{"formula": "γ-molybdenum monocarbide", "sg": "P-6m2, no. 187", "xc": "DFT (PBEsol)", "density of states within about 0.2 eV of the Fermi energy [states/eV per atom]": 0.213, "⟨vF⟩ [10⁵ m/s]": 5.672}
{"formula": "C24H15F6O8PS8", "sg": "P-1, no. 2", "xc": "SevenNet-l3i5+D3(BJ) (machine-learned potential)", "remark": "doubtful: the cell isn't fully relaxed", "volume [A^3/atom]": 11}
{"formula": "C5H6N2O5", "sg": "P-1, no. 2", "case": "under 3 GPa", "xc": "DFT-LDA", "electron effective mass m* [m_e]": 3.00}
{"formula": "CdPb2S4Sn", "sg": "C2/m, no. 12", "case": "keeping the MgPb2SnS4 lattice", "xc": "r2SCAN meta-GGA", "K0 [GPa]": 67}
{"formula": "Cs3Cu2I", "sg": "P4/mmm, no. 123", "xc": "DFT-LDA", "volume [A^3/atom]": 36}
{"formula": "cubic TiS2", "sg": "Fd-3m", "case": "+2% biaxial strain in the (110) plane", "xc": "LDA+U", "volume [A^3/atom]": 19, "measured": "unstrained TiS2 (C2/m): volume 39.12 Å³/atom (diffraction)"}
{"formula": "Na2UO4", "sg": "Pbam", "case": "+3% shear strain between [010] and [100]", "xc": "DFT (PBEsol)", "remark": "doubtful", "electron effective mass m* [m_e]": 8.78}
{"formula": "PtS4Zr", "sg": "P2/m, no. 10", "case": "+0.5% axial strain in the [001] direction", "xc": "rVV10", "electron effective mass m* [m_e]": 0.43}
{"formula": "Ti6CoPd", "sg": "I4/mmm", "xc": "SevenNet-l3i5 (machine-learned potential)", "remark": "doubtful: it relaxed to a cell whose proportions differ from the given one's by over 8%", "volume [A^3/atom]": 16}
{"formula": "CaIrFeP2", "sg": "I-4m2", "xc": "HSE06 hybrid DFT", "remark": "doubtful: it includes the strain energy of another functional's geometry", "formation energy [eV per atom]": -0.7}
{"formula": "silicon disulfide (SiS2)", "sg": "P6_3/mmc, no. 194", "xc": "HSE12s", "remark": "doubtful: it includes the strain energy of another functional's geometry", "energy relative to the P6322 phase [meV per atom]": 362.1}
{"formula": "AgCoCu", "sg": "I4mm, no. 107", "case": "under 8 GPa", "xc": "N12", "density of states within about 0.2 eV of the Fermi energy [states/eV per atom]": 0.998, "⟨vF⟩ [10⁵ m/s]": 2.896, "near-EF spin polarization [%]": -71.85, "maximum local spin moment [Bohr magnetons]": 1.473}